Simulation summary

According to HSE06@PBE, CsH2AsO4 (P2_1, monoclinic) has a calculated Eg (direct) of 5.780 eV.
At the rev-vdW-DF2 level, ReSnS2Te2 (Pmn2_1, orthorhombic) shows a formation energy per atom of -0.15 eV atom⁻¹.
At the DFT-PBEsol level, Fe2Mo2NbSc (Imm2, orthorhombic) (-0.5% uniaxial strain along [010]) shows a unit-cell edge length a of 5.041 angstrom, a b lattice parameter of 5.132 angstrom, a unit-cell edge length c of 6.888 angstrom, a ρ_calc of 8.228 g/cm³, an average nearest-neighbor distance of 2.612 angstrom and a minimum first-shell distance around Nb of 2.873 angstrom.
At the DFT (LDA) level, Sc2GaBN4 (Pm, monoclinic) shows a mean atomic volume of 10.1 Å^3/atom.
According to rev-vdW-DF2, Cd4YPO4 (P4/mmm, tetragonal) (+2.4% biaxial strain in the (001) plane) (remark: doubtful: the k-mesh, or the interpolation on it, may be too coarse) has a density of states at the Fermi level of 0.012 states/eV per atom.
At the AM05 level, LuOCl (P4/nmm) shows a calculated Eg (direct) of 4.792 eV.
According to DFT-PBE, Ga2BiLaO6 (P4/mmm, tetragonal) (remark: without LO-TO splitting) has an ω_max(Γ) of 660 1/cm.
At the DFT-PBEsol level, 2H-AgGaO2 shows a mean atomic volume of 12.1 Å^3/atom. In the lab, AgGaO2 (Pna21) shows a volume of 13.59 Å³/atom (293 K, diffraction).
According to DFT-PBE, a sheet of CuGaSeTe has a density of states N(E) averaged over approximately EF ± 0.2 eV of 0.582 states/eV per atom.
At the DFT-PBEsol level, alpha-GeTe (R3m, rhombohedral) (-2.4% biaxial strain in the (10-10) plane, other dimensions held) (remark: doubtful) shows an E_strain of 12.23 meV per atom.
At the DFT-PBEsol level, Lu2Si2O7 (C2/m) (+2.4% uniaxial strain along [100]) shows a lowest zone-center optical phonon frequency (negative if imaginary) of 87.85 1/cm, a one-third of the trace of the high-frequency dielectric tensor of 3.329 and a zero-frequency electronic refractive index (directional average) of 1.824. As measured, Lu2Si2O7 (C2/m) has a refractive index of 1.74 (Ce-doped).
According to DFT-PBEsol, WNb (I4_1/amd, tetragonal) (remark: doubtful: it includes the strain energy of another functional's geometry) has a formation energy per atom of -0.04 eV atom⁻¹.
At the RPBE level, Zr4TiN5 (R-3m) (+1% biaxial strain in the (0001) plane) shows a density of states N(E) averaged over approximately EF ± 0.2 eV of 0.348 states/eV per atom.
At the DFT-PBE level, SnSiO4 (Cmmm) (+1% biaxial strain in the (010) plane) shows a mean atomic volume of 10.4 Å^3/atom.
According to ADP (force field), hcp Ni (P6_3/mmc, hexagonal) (-1.6% biaxial strain in the (11-20) plane) has an E_strain of 4.687 meV per atom and a mean in-plane stress σ∥ (positive = tensile) of -4.207 GPa.
According to PBE0@PBE, a two-dimensional crystal of GeS (on the lattice of GeSe) has a calculated Eg (direct) of 3.017 eV.